| Formula | Symmetry | System | Theory | Remark | Mean atomic volume [A^3/atom] | measured |
|---|---|---|---|---|---|---|
| V3As2Se3 | P-62m | - | PBEsol | not the ground state | 17 | - |
| GaAlNAs | P3m1 | - | LDA | - | 16 | - |
| WSSe | P-6m2 | - | rVV10 | - | 20 | - |
| zinc-blende CdTe | - | - | MS2 | - | 34 | volume 34.01 Å³/atom (diffraction) |
| GeSiCSn | Cm | (100) plane strained biaxially by -0.75% | PET-OMat-S (machine-learned potential) | - | 19 | - |
| RuRhAl2 | P2/m | P2/m configuration | r2SCAN | - | 13 | - |
| ZrO2 | Pbcn | - | PBEsol | - | 12 | ZrO2 (P21/c): volume 11.74 Å³/atom (diffraction) |
| ordered In0.8Al0.2P | Imm2 | pressure: 4 GPa | PBE | - | 24 | - |